SevenNet-0+D3(BJ) (machine-learned potential) run on NbAlBa2O6 [Fm-3m] (remark: without LO-TO splitting) finished: highest zone-center phonon frequency = 748 cm⁻¹
r2SCAN run on ordered In0.5Ga0.5P [P3m1] (remark: without LO-TO splitting) finished: highest zone-center phonon frequency = 359 cm⁻¹ [experiment: In0.5Ga0.5P (alloy, F-43m): highest zone-centre phonon 372 cm⁻¹ (infrared transmission)]
r2SCAN run on Zn2GeO4 [R-3], -1% uniaxial strain along [0001] (remark: without LO-TO splitting) finished: highest zone-center phonon frequency = 800 cm⁻¹ [experiment: unstrained Zn2GeO4 (R-3): highest zone-centre phonon 802 cm⁻¹ (micro-Raman)]
PBEsol run on TiS2, two-dimensional structure (remark: without LO-TO splitting) finished: highest zone-center phonon frequency = 386 cm⁻¹
PET-MAD-S 1.6 (machine-learned potential) run on AlZn2Nb [P4/mmm] (remark: without LO-TO splitting) finished: highest zone-center phonon frequency = 344 cm⁻¹
PBEsol run on Hf2TiN [Cmmm] (remark: without LO-TO splitting) finished: highest zone-center phonon frequency = 675 cm⁻¹
MACE-MPA-0+D3(BJ) (machine-learned potential) run on In2Al4As5Sb [P3m1] (remark: without LO-TO splitting) finished: highest zone-center phonon frequency = 360 cm⁻¹
PBEsol run on Ti2CoTe4 [C2/m] (remark: without LO-TO splitting) finished: highest zone-center phonon frequency = 272 cm⁻¹
MACE-MPA-0 (machine-learned potential) run on BaSbAs [P2_1/m] (remark: without LO-TO splitting) finished: highest zone-center phonon frequency = 149 cm⁻¹
SevenNet-l3i5 (machine-learned potential) run on CrTiMo2N4 [Imma] (remark: without LO-TO splitting) finished: highest zone-center phonon frequency = 482 cm⁻¹
MACE-MPA-0 (machine-learned potential) run on CuCoTi4 [P4/mmm] (remark: without LO-TO splitting) finished: highest zone-center phonon frequency = 296 cm⁻¹
HSE06 run on IrTi2Si2 [P4/mbm] (remark: without LO-TO splitting) finished: highest zone-center phonon frequency = 495 cm⁻¹
PBEsol run on Zn3BeS3Se [P3m1] (remark: without LO-TO splitting) finished: highest zone-center phonon frequency = 577 cm⁻¹
PBEsol run on Ta2ZnC [R-3m] (remark: without LO-TO splitting) finished: highest zone-center phonon frequency = 695 cm⁻¹
GFN1-xTB (tight binding) run on Pt7Si [Fm-3m] (remark: without LO-TO splitting) finished: highest zone-center phonon frequency = 165 cm⁻¹
PET-OMAD-S (machine-learned potential) run on Rh5ZnTi2 [I4/mmm] (remark: without LO-TO splitting) finished: highest zone-center phonon frequency = 255 cm⁻¹
PET-OMat-S (machine-learned potential) run on NiPtSi [P4/nmm] (remark: without LO-TO splitting) finished: highest zone-center phonon frequency = 454 cm⁻¹
PBEsol run on Ta2W3Mo2 [R-3m] (remark: without LO-TO splitting) finished: highest zone-center phonon frequency = 247 cm⁻¹
LDA run on γ-AlTi (remark: without LO-TO splitting) finished: highest zone-center phonon frequency = 320 cm⁻¹
MACE-MPA-0 (machine-learned potential) run on Sn2Rh [Pnma] (remark: without LO-TO splitting) finished: highest zone-center phonon frequency = 175 cm⁻¹
HSE06 run on Ni2Co3AgTa2 [Cmmm] (remark: without LO-TO splitting) finished: highest zone-center phonon frequency = 277 cm⁻¹
MACE-MPA-0 (machine-learned potential) run on Mn4V3Ge [R-3m] (remark: without LO-TO splitting) finished: highest zone-center phonon frequency = 290 cm⁻¹
PBEsol run on RbBaP [F-43m] (remark: without LO-TO splitting) finished: highest zone-center phonon frequency = 168 cm⁻¹
MACE-MPA-0 (machine-learned potential) run on ordered Al2Te0.5Se2.5 [C2] (remark: without LO-TO splitting) finished: highest zone-center phonon frequency = 318 cm⁻¹